Calculated properties

With PBEsol+D3(BJ), we obtain for Cs3Rb2CuSbAs (space group R3m) a hole mass (harmonic mean over directions) of 1.043 m_e. With r²SCAN, we obtain for AgCuSnTe3 (space group P21/m) (+1.6% uniaxial strain along [100]) a lattice constant a of 8.506 Å, a lattice constant b of 4.294 Å, a lattice constant c of 8.840 Å, a density of 6.940 g/cm³, a mean distance to the nearest neighbour of 2.790 Å and a shortest distance from Sn to its first shell of neighbours of 2.993 Å. Calculations on VSi₂C₃ (space group Cmc2₁) (Cmc21 order with 44% unlike pairs) with PBEsol+DMFT yield a largest lasting moment of a d shell in the paramagnet of 0.508 μB, a largest instantaneous moment of a d shell of 1.778 μB and a mass enhancement of the quasiparticles of 1.451. With GGA-PBEsol, we obtain for AlMgAg₂Sc₄ (space group R3̄m) a volume of 20.1 Å³/atom. With rev-vdW-DF2, we obtain for C₅N₄ (space group R3c) (+2% biaxial strain in the (11-20) plane) (remark: doubtful) a mean electron effective mass of 2.34 m_e. Calculations on Sc₇P₃ (space group P6₃mc) with MS-PBEl (remark: doubtful: it includes the strain energy of another functional's geometry) yield a formation energy of -0.97 eV/atom. Calculations on Hg₅Cd₃Se₄Te₄ (space group R3m) with Stillinger-Weber (force field) (remark: without LO-TO splitting) yield a highest zone-center phonon frequency of 240 cm-1. With HSE, we obtain for rutile SnO₂ (-1.5% biaxial strain in the (100) plane) a computed smallest direct gap of 3.092 eV, a hole mass (harmonic mean over directions) of 1.424 m_e, an energy relative to the unstrained cell of 5.355 meV/atom and a mean in-plane stress, positive in tension of -4.535 GPa. Experimentally, unstrained SnO2 (tetragonal, P42/mnm) has a band gap of 3.6 eV. With r2SCAN+D3(BJ), we obtain for anti-CdCl2-type Cs₂O (space group R3̄m) (+1.5% biaxial strain in the (0001) plane) a volume of 33.3 Å³/atom. Measurements on unstrained Cs2O (R-3m) find a volume of 33.10 Å³/atom (diffraction). With MS-B86bl, we obtain for Ir₃Fe (space group Pm3̄m) a volume of 13.6 Å³/atom. Calculations on RuNb₅ (space group P4/mmm) (+2% biaxial strain in the (001) plane) with WC yield a density of states within about 0.2 eV of the Fermi level of 0.795 states/eV per atom. Calculations on Ge₂SnSeTe₂ (space group Immm) with GGA-PBEsol yield a formation energy of -0.19 eV/atom. With LDA, we obtain for Nb₂PdSe₆ (space group C2/m) (+1.5% biaxial strain in the (100) plane) a density of states within about 0.2 eV of the Fermi level of 0.563 states/eV per atom. With M06-SX, we obtain for CrSi (space group P2₁/c) (-3% uniaxial strain along [100]) a density of states within about 0.2 eV of the Fermi level of 0.142 states/eV per atom. Calculations on SnAgCu₄ (space group C2) with LDA yield a density of states within about 0.2 eV of the Fermi level of 0.283 states/eV per atom. Calculations on Sr3SnS (space group Pm-3m) with LDA yield a longitudinal speed of sound in a polycrystal of 4.291 km/s, a transverse speed of sound in a polycrystal of 2.540 km/s and an elastic Debye temperature of 259.7 K.